Ba3Dy2P4S16 (Pbcn), geometry: r2SCAN by HISS (remark: 4f levels left out) → theoretical least direct gap 3.87 eV
alpha-GeSe (Pnma) by SCAN → lattice constant a 11.075 Å, lattice constant b 3.801 Å, lattice constant c 4.615 Å [expt.: a = 10.82, c = 4.403 Å (orthorhombic black-phosphorus-like, Pnma setting, X-ray diffraction, on the paper's own axes)]
rutile MnF2 (P4_2/mnm), geometry: r2SCAN by HSE06 hybrid DFT (remark: on the structure from r²SCAN, of the electrons alone, at long wavelengths) → refractive index 1.51, birefringence 0.0258 [expt.: refractive index 1.476 (rutile, single crystal), size of the birefringence 0.029 (at 632 nm)]
KAg2SbS4 (I-42m) by GGA-PBE → energy of formation -0.4 eV per atom
hcp Ho (P63/mmc) by r2SCAN+rVV10 → elastic constant C33 90.4 GPa, elastic constant C44 29.9 GPa, elastic constant C66 29.4 GPa [expt.: C33 81.1 GPa (hcp, 300 K), C44 25.7 GPa (hcp, single crystal, 300 K)]
SrIn2As2 (P6_3/mmc) by optB86b-vdW → volume 28 Å³ per atom
WTe2 (Pmn21) by HSE06, corrected for spin-orbit coupling → energy of formation -0.1 eV per atom [expt.: formation enthalpy -38 kJ/mol (single crystal, 298.15 K, fluorine combustion calorimetry)]
wolframite-type MgMoO4 (P2/c) by revPBE+D3 → energy of formation -2.2 eV per atom [expt.: MgMoO4 (C2/m): formation enthalpy -329.9 kcal/mol (298 K)]
MnI2 (P-3m1) by r2SCAN+rVV10 → lattice constant a 4.116 Å, lattice constant c 6.827 Å [expt.: a = 4.16, c = 6.82 Å (CdI2 type)]
BeAl6O10 (P21/c) by GGA-PBEsol → energy of formation -3.1 eV per atom [expt.: BeAl6O10 (phase not stated): formation enthalpy -3.4248 eV/atom (298 K)]
Ru3Sn7 (Im-3m) by r2SCAN0 → energy of formation -0.3 eV per atom
monoclinic GeP by r2SCAN+D4 → lattice constant a 15.676 Å, lattice constant b 3.629 Å, lattice constant c 9.355 Å, cell angle β 103.75 degrees [expt.: a = 15.14, b = 3.638, c = 9.19 Å (on the paper's own axes)]
C15 ZrMo2 by MS2 → bulk modulus 200 GPa [expt.: bulk modulus 200.4 GPa (longitudinal and transverse sound velocities)]
BaFe2Se3 (Pnma) by revPBE → volume 27 Å³ per atom [expt.: volume 25.21 Å³/atom (300 K, diffraction)]
BaSnS2 (P2_1/c) by GGA-PBE → volume 30 Å³ per atom [expt.: volume 28.57 Å³/atom (diffraction)]
C15 HfCo2 by GGA-PBEsol → net moment 0.1 μB per atom
La3CuO2S3 (Pnma) by rev-vdW-DF2 → lattice constant a 14.009 Å, lattice constant b 3.925 Å, lattice constant c 12.480 Å [expt.: a = 14.032, b = 3.934, c = 12.521 Å (diffraction, on the paper's own axes)]
V2GeC (P6_3/mmc) by BLYP (remark: the same as without the splitting, since it is a metal in BLYP) → highest phonon at Γ with LO-TO splitting 624 cm⁻¹
C (Fd-3m) by DFT-LDA → isotropic shear modulus 544 GPa, isotropic Young's modulus 1176 GPa, isotropic Poisson's ratio 0.0809, elastic constant C11 1105 GPa, elastic constant C12 149 GPa, elastic constant C13 149 GPa [expt.: shear modulus 535.7 GPa (diamond, 298 K, isotropic average), Young's modulus 1140 GPa (diamond), Poisson's ratio 0.07 (diamond, 298 K), C11 1076 GPa (diamond, single crystal, 293 K, ultrasonic), C12 125 GPa (cubic, single crystal)]
Cr3Si-type Nb3Al by r2SCAN+D4 → volume 17 Å³ per atom
NbI5 (P-1) by vdW-DF3-opt2 → lattice constant a 6.958 Å, lattice constant b 7.537 Å, lattice constant c 10.247 Å, cell angle α 108.93 degrees, cell angle β 90.84 degrees, cell angle γ 116.42 degrees [expt.: a = 7.591, b = 10.322, c = 6.977 Å (X-ray diffraction, on the paper's own axes)]
CoF2 (P42/mnm) by GGA-PBE → lattice constant a 4.736 Å, lattice constant c 3.213 Å [expt.: a = 4.7, c = 3.19 Å (rutile)]
cubic Laves phase ZrFe2 by revPBE → volume 15 Å³ per atom [expt.: volume 14.83 Å³/atom (diffraction)]
Cs2HfF6 (P-3m1) by DFT-LDA → volume 18 Å³ per atom [expt.: volume 19.65 Å³/atom (diffraction)]